Simulation summary

When WVC2 in P-6 is calculated with r2SCAN+SOC, the formation energy per atom is 0.0 eV atom⁻¹. We ran r2SCAN on IrO2 in P42/mnm (+1.5% uniaxial strain along [001]) and found that its c-axis resistivity scaling figure of merit (ρ0λ) is 15.55 10⁻¹⁶ Ω m², its energy relative to the unstrained structure is 3.984 meV atom⁻¹ and its applied uniaxial stress (σ > 0 for tension) is 8.045 GPa. When V4AlMo3 in Fmmm is calculated with SevenNet-0 (machine-learned potential), the VRH shear modulus G is 24.35 GPa, the modulus of elasticity (Hill average) is 70.11 GPa, the Poisson's ratio (Hill) is 0.440, the aggregate compressional wave velocity VP is 5.574 km s⁻¹, the aggregate shear-wave velocity VS is 1.826 km s⁻¹ and the Debye temperature derived from elastic moduli is 252.3 K. When SrMgCu2Cd2 in P-3m1 is calculated with PET-OMAD-S (machine-learned potential), the formation energy per atom is -0.1 eV atom⁻¹. We ran BEEF-vdW on 1T-PdTe2 and found that its volume per atom is 26 Å³/atom. Experimentally, it has a volume of 23.90 Å³/atom (113 K, diffraction). We ran r2SCAN on BaCaAg2Te2F2 in P4mm (under 1 GPa pressure) and found that its volume per atom is 23 Å³/atom. We ran vdW-DF-cx+SOC on Fe6SnGe in P4/mmm (lattice parameters set to Fe6AlGe values) and found that its net magnetic moment μ is 1.6 μ_B/atom. When CuAuCdSnTe4 in I-4 is calculated with PET-OMAD-S (machine-learned potential) (remark: without LO-TO splitting), the highest phonon wavenumber at q = 0 (without LO–TO splitting) is 177 cm^-1. When BaNiZn in P63/mmc is calculated with PBEsol, the c-axis resistivity scaling figure of merit (ρ0λ) is 18.89 10⁻¹⁶ Ω m². We ran r2SCAN on PtRhCuAl3 in Pmm2 (lattice parameters set to PtAgCuAl3 values) and found that its density of states N(E) averaged over approximately EF ± 0.2 eV is 0.449 states/eV per atom, its Drude ħω_p (rms average over x, y and z) is 4.872 eV and its ρ0λ averaged over transport directions is 12.84 10⁻¹⁶ Ω m². When ScCuNiSn in F-43m is calculated with HSE06, the computed band gap is 0.0 eV. We ran PET-OMAD-S (machine-learned potential) on CsKPdH2 in I4mm and found that its elastic tensor component C44 is 1.95 GPa, its Poisson's ratio (Hill) is 0.324, its aggregate compressional wave velocity VP is 1.953 km s⁻¹, its aggregate shear-wave velocity VS is 0.996 km s⁻¹ and its Debye temperature derived from elastic moduli is 115.9 K. When B3AlAsSb3 in R3m (lattice parameters set to B3AlPSb3 values) is calculated with PET-OMAD-S (machine-learned potential), the min. optical phonon freq. at Γ (imag. as negative) is 54.13 cm^-1. We ran HSE06 on SiO2 in R32 (under 10 GPa pressure) and found that its ΔV/V0 is -14.73 %. When Al6PAs4Sb in P3m1 is calculated with GFN1-xTB (tight binding), the volume per atom is 22 Å³/atom. When WMoTe4 in R3m is calculated with LDA, the volume per atom is 24 Å³/atom. We ran vdW-DF2 on CdZn5Se6 in R3m (lattice parameters set to CdZn5S6 values) and found that its computed band gap is 0.8 eV. In the lab, unstrained CdZn5Se6 (alloy, F-43m) shows a band gap of 2.43 eV (295 K, free-exciton photoluminescence). We ran PET-MAD-S 1.6 (machine-learned potential) on Mg3ZnSi4As8 in P1 and found that its VRH shear modulus G is 33.52 GPa, its modulus of elasticity (Hill average) is 85.28 GPa, its maximum zone-centre vibrational frequency of the computational cell is 402.7 cm^-1, its mixing energy relative to MgSiAs2 and ZnSiAs2 in the Pna21 structure is 8.375 meV atom⁻¹, its Poisson's ratio (Hill) is 0.272 and its aggregate compressional wave velocity VP is 5.290 km s⁻¹. When MoZn6 in Fm-3m is calculated with AM05, the computed band gap is 0.0 eV. When Mg3ZnSe4 in P-43m is calculated with PBEsol, the mh* (harmonic average over directions) is 0.415 m_e, the VRH shear modulus G is 17.13 GPa, the modulus of elasticity (Hill average) is 46.26 GPa, the elastic tensor component C11 is 64.98 GPa and the elastic tensor component C12 is 44.89 GPa. We ran HISS on Cd2HgSeTeS in C2 and found that its effective mass of electrons is 0.11 m_e. When Mg2AuRh in P4/mmm is calculated with HISS+SOC, the computed band gap is 0.0 eV. When AlBP2 in R3m (under 2 GPa pressure) is calculated with PBEsol (remark: without LO-TO splitting), the highest phonon wavenumber at q = 0 (without LO–TO splitting) is 716 cm^-1. When SrMgCu2Ga2 in P-3m1 (lattice parameters set to SrMgAu2Ga2 values) is calculated with r2SCAN+SOC, the density of states N(E) averaged over approximately EF ± 0.2 eV is 0.351 states/eV per atom.